First-principles data

| formula | symmetry | system | method | remark | highest phonon wavenumber at q = 0 (without LO–TO splitting) [cm⁻¹] | lab value |
|---|---|---|---|---|---|---|
| Ga7AlN5As3 | P3m1 | -1.5% equibiaxial strain in (0001) | DFT (PBEsol) | without LO-TO splitting | 607 | - |
| scandium orthovanadate | P2/c | uniaxial strain ∥ [010]: -0.8% | r2SCAN meta-GGA | without LO-TO splitting | 866 | unstrained ScVO4 (I41/a): highest zone-centre phonon 826.1 cm⁻¹ (powder, Raman) |
| purple plague (gold dialuminide) | - | - | DFT-LDA | without LO-TO splitting | 271 | - |
| K3TaSeTe3 | R3m | uniaxial strain ∥ [1-100]: +2.4% | MACE-MPA-0 (machine-learned potential) | without LO-TO splitting | 270 | - |
| calcium metastannate | Pnma | - | r2SCAN+D3(BJ) | without LO-TO splitting | 735 | - |
| Ga2PAs | P3m1 | - | DFT (PBEsol) | without LO-TO splitting | 350 | - |
| KBrF2 | P63/mmc | on the lattice of RbBrF2 | DFT-LDA | without LO-TO splitting | 512 | - |
| TiNbRu3Ga | Amm2 | - | r2SCAN meta-GGA | without LO-TO splitting | 284 | - |